Task: estimate the r²SCAN+rVV10 result for BaLa4As2Se2S in I4/mmm.
Answer: formation energy -2.14 eV/atom

Task: estimate the hybrid DFT (HSE06) result for Li$_2$O$_4$SiSr in P3$_1$21.
Answer: atomic volume 11.3 Å³/atom

Task: estimate the r²SCAN+rVV10 result for SrIn2GeN4 in I-42m.
Answer: B$_0$ 117 GPa

Task: estimate the DFT (r2SCAN) result for Ba$_2$HHfLuO$_5$ in Pma2.
Answer: formation energy -3.17 eV/atom

Task: estimate the DFT (r2SCAN) result for PtSn$_6$Y$_2$ in Cmmm.
Answer: total magnetic moment per atom 0.00 μB per atom

Q: What does r²SCAN+rVV10 give for Ba$_2$Bi$_3$La$_2$ in P1?
A: The volumetric mass density is 7.37 g/cm3, the energy above the convex hull of competing phases is 41 meV/atom, the atomisation energy per atom is 4.11 eV/atom and the total density of states (TDOS) at E$_F$ is 0.44 per eV per atom.

Task: estimate the DFT (r2SCAN) result for A15 W.
Answer: total magnetic moment per atom 0.00 μB per atom

Task: estimate the DFT (r2SCAN) result for Cu$_2$GeS$_2$Se$_2$Sr in P3$_1$21.
Answer: elastic shear modulus 29 GPa and Young's modulus 75 GPa

Q: What does DFT (r2SCAN) give for O$_3$RhSc in P2$_1$/c?
A: The B$_0$ is 215 GPa.

Task: estimate the DFT (r2SCAN) result for MnCoNiGa in P4/nmm.
Answer: total magnetic moment per atom 1.25 μB per atom
Experiment gives MnCoNiGa (F-43m) a saturation moment per atom of 1.117 μB (5 K, SQUID magnetometry).

Q: What does r²SCAN+rVV10 give for In$_2$KSc$_3$Se$_6$ in C2/m?
A: The B$_0$ is 47 GPa.

Task: estimate the DFT (r2SCAN) result for AcRhSi3 in C2/m.
Answer: elastic shear modulus 54 GPa and Young's modulus 140 GPa

Task: estimate the r²SCAN0 result for PbSc7In7SnF48 in P1.
Answer: formation energy -3.52 eV/atom

Q: What does DFT (r2SCAN) give for ClNZn$_2$(011) surface in Pna2$_1$?
A: The surface energy γ is 0.73 J/m^2.

Task: estimate the hybrid DFT (HSE06) result for Ca$_2$PbSnTe$_4$ in P4/mmm.
Answer: calculated direct gap E$_g$^dir 0.58 eV and calculated E$_g$ (with SOC) 0.00 eV

Q: What does r²SCAN+rVV10 give for Ge$_2$Os(111) surface in C2/m?
A: The surface energy γ is 1.74 J/m^2.

Q: What does r²SCAN+U give for Co$_6$F$_{14}$Pb in R$\bar{3}$?
A: The atomic volume is 11.3 Å³/atom.

Q: What does hybrid DFT (HSE06) give for CaLuAlO4 in Pnma?
A: The formation energy is -3.33 eV/atom.

Task: estimate the r²SCAN+U result for O$_6$Sc$_3$Ti in Ia$\bar{3}$ (remark: the magnetic order is undecided).
Answer: total magnetic moment per atom 0.10 μB per atom

Q: What does DFT (r2SCAN) give for ThPt3 in Pm-3m?
A: The formation energy is -1.12 eV/atom.

Q: What does hybrid DFT (HSE06) give for Na$_2$S$_4$TiZn in I$\bar{4}$?
A: The calculated VBM–CBM gap is 2.90 eV.

Q: What does DFT-PBEsol give for InSn$_3$ in P$\bar{4}$m2?
A: The volumetric mass density is 7.21 g/cm3, the energy above the convex hull of competing phases is 43 meV/atom and the total density of states (TDOS) at E$_F$ is 0.52 per eV per atom.

Q: What does DFT (r2SCAN) give for Ni2Ga3 in P-4c2?
A: The volumetric mass density is 7.84 g/cm3, the energy above the convex hull of competing phases is 207 meV/atom, the atomisation energy per atom is 3.78 eV/atom and the total density of states (TDOS) at E$_F$ is 0.43 per eV per atom.

Q: What does DFT (r2SCAN) give for HfO$_4$Ti in C2/m?
A: The calculated VBM–CBM gap is 3.05 eV.
In the lab, HfO4Ti (orthorhombic, Pbcn) shows an optical gap of 3.42 eV (film, annealed, indirect allowed transition, XPS Hf:Ti 0.38:0.62, optical absorption).

Task: estimate the DFT (r2SCAN) result for AgAu$_3$O$_8$Sc$_4$ in P6$_3$/mmc.
Answer: volumetric mass density 7.58 g/cm3, energy above the convex hull of competing phases 10 meV/atom and atomisation energy per atom 5.69 eV/atom

Q: What does r²SCAN+rVV10 give for RhSe$_3$Si in R$\bar{3}$?
A: The atomic volume is 21.2 Å³/atom.

Q: What does DFT (r2SCAN) give for CoNiSn$_3$(0001) surface in P$\bar{3}$m1 (remark: on (0001), S next to Sn, H to Ni)?
A: The energy barrier for H$_2$S dissociation from the molecularly adsorbed state (r²SCAN) is 0.42 eV, the dissociative adsorption barrier of gas-phase H$_2$S (r2SCAN) is 0.28 eV, the r2SCAN energy of H$_2$S fragments coadsorbed on neighboring sites is -0.61 eV and the r2SCAN transition-state energy for H$_2$S dissociation is 0.28 eV.

Task: estimate the DFT (r2SCAN) result for BF$_3$O$_3$Zn$_3$ in P6$_3$/m.
Answer: volumetric mass density 4.80 g/cm3, energy above the convex hull of competing phases 3 meV/atom and atomisation energy per atom 4.50 eV/atom

Q: What does DFT (r2SCAN) give for Ag$_2$As$_4$NaSi$_6$Y$_7$(110) surface in Cm?
A: The surface energy γ is 1.00 J/m^2.

Task: estimate the hybrid DFT (HSE06) result for NiO$_3$Sn in Pna2$_1$.
Answer: formation energy -1.55 eV/atom

Task: estimate the r²SCAN+rVV10 result for Bi$_9$Lu$_6$PbTe$_{24}$ in R3m.
Answer: atomic volume 34.0 Å³/atom

Task: estimate the DFT (r2SCAN) result for Al$_2$CS(010) surface in Pmc2$_1$.
Answer: VBM depth below vacuum 5.75 eV